DFT results

Within PBEsol, YVAs2 [P4/mmm] (+3% biaxial strain in the (001) plane) is found to have a V/N of 21.4 A^3/atom.

Within PBE, Sr2CoReO6 [I4/m] (remark: not the ground state) is found to have a V/N of 12.5 A^3/atom. Measurements on it find a volume of 12.30 Å³/atom (diffraction).

boron nitride (BN) [P-6m2] (at 4 GPa) was studied in rVV10, where its V/N equals 8.4 A^3/atom. In experiments on BN (F-43m) at ambient pressure, the volume is 5.91 Å³/atom (diffraction).

ordered MoS<sub>0.75</sub>SeTe<sub>0.25</sub> [Pm] (uniaxial [010] strain of -0.5%) was studied in PBE+D3(BJ), where its V/N equals 19.2 A^3/atom.

Within SevenNet-l3i5 (machine-learned potential), ordered In<sub>0.25</sub>Ga<sub>0.25</sub>Al<sub>0.5</sub>As<sub>0.5</sub>Sb<sub>0.5</sub> [Pm] (ε<sub>biax</sub> = -2.4% in the (001) plane) is found to have a V/N of 27.5 A^3/atom.

Within PET-MAD-S 1.6 (machine-learned potential), SnZnCdO<sub>4</sub> [Imma] is found to have a V/N of 12.8 A^3/atom.

ordered AlSe<sub>0.75</sub>S<sub>0.25</sub> [P3m1] was studied in PBE+D3(BJ), where its V/N equals 23.8 A^3/atom.

zincblende gallium antimonide (ε<sub>biax</sub> = +1.5% in the (001) plane) was studied in MACE-MPA-0 (machine-learned potential), where its V/N equals 30.2 A^3/atom.